Task: estimate the PET-MAD-S 1.6 (machine-learned potential) result for CsPH [C2/m].
Answer: shear modulus (Hill average) 6.73 GPa, Young's modulus (Hill average) 16.88 GPa, Poisson's ratio (Hill average) 0.253, longitudinal speed of sound in a polycrystal 2.490 km/s, transverse speed of sound in a polycrystal 1.432 km/s and elastic Debye temperature 156.3 K

Task: estimate the DFT-r2SCAN result for AuMo4 [Fmmm].
Answer: formation energy 0.13 eV/atom

Task: estimate the r2SCAN+D3(BJ) result for C38H40Cl6N6O2S2 [P-1] (at 1 GPa) (remark: doubtful).
Answer: electron effective mass 0.94 m_e

Q: What does MACE-MPA-0 (machine-learned potential) give for BiCuLi2S4 [I-42m]?
A: The formation energy is -0.54 eV/atom.

Q: What does BEEF-vdW give for Zn7Pd [Fm-3m]?
A: The density of states within about 0.2 eV of the Fermi level is 0.313 states/eV per atom.

Q: What does optPBE-vdW give for 6H-Ta2SrBa3O9 (at 9 GPa)?
A: The volume is 15.5 Å³/atom.
In experiments on Ta2SrBa3O9 (P63/m) at ambient pressure, the volume is 16.35 Å³/atom (diffraction).

Q: What does PBEsol+SOC give for CoTlF6 [R-3] (remark: doubtful: the average over energy may be far from the value at the Fermi level itself, and can even change the other way)?
A: The density of states within about 0.2 eV of the Fermi level is 0.709 states/eV per atom.

Task: estimate the PBEsol+DMFT result for NiCr2SnO6 [R3].
Answer: largest lasting moment of a d shell in the paramagnet 2.932 μB and largest instantaneous moment of a d shell 3.065 μB